DFT results

B3LYP run on CsBaBr₃ (space group R3̄c, rhombohedral) finished: average volume per atom = 49.7 Å³ per atom
Tersoff (force field) run on GeSi₃ (space group R3̄, rhombohedral), biaxial ε∥ = -0.5%, (0001) plane finished: average volume per atom = 18.8 Å³ per atom
AM05 run on K₃AuC₄N₄ (space group R3c, rhombohedral) finished: average volume per atom = 20.7 Å³ per atom
MACE-MPA-0+D3(BJ) (machine-learned potential) run on Sn₃ZnO₄ (space group Amm2, orthorhombic), biaxial ε∥ = -2%, (001) plane finished: average volume per atom = 17.7 Å³ per atom
PET-MAD-S 1.6 (machine-learned potential) run on Pd3Zn (space group Pm-3m) finished: average volume per atom = 14.4 Å³ per atom
r²SCAN run on MgPb₂Br₅Cl (space group Cm, monoclinic) finished: average volume per atom = 31.5 Å³ per atom
r2SCAN+D3(BJ)-ATM run on TiTe3 (space group P21/m) finished: average volume per atom = 27.2 Å³ per atom
BLYP+D3 run on Al₂Te₂ClBr (space group Cm, monoclinic) finished: average volume per atom = 32.7 Å³ per atom
r2SCAN+D3(BJ) run on Sc2O3 (space group P63/mmc) finished: average volume per atom = 12.1 Å³ per atom; vs observed: Sc2O3 (Ia-3): volume = 11.89 Å³/atom (296 K, diffraction)
vdW-DF2 run on BaSi₄O₉ (space group C2, monoclinic) finished: average volume per atom = 12.1 Å³ per atom
r²SCAN run on Tl₂PdF₃Br (space group Amm2, orthorhombic) finished: average volume per atom = 22.1 Å³ per atom
HSE06 run on Cu4TiTe3S (space group Cm) finished: average volume per atom = 22.6 Å³ per atom
HISS+SOC run on La2GaAl2Ge (space group P-6m2), -0.5% biaxial strain in the (0001) plane finished: average volume per atom = 23.7 Å³ per atom
PBEsol run on Sc₃AlN (space group Cmmm, orthorhombic) finished: average volume per atom = 16.9 Å³ per atom
LAK run on MgHfPt₂ (space group Fm3̄m, cubic) finished: average volume per atom = 17.4 Å³ per atom
HSE06 run on FeCuC5N6O (space group I4mm), +1.2% biaxial strain in the (001) plane finished: average volume per atom = 20.3 Å³ per atom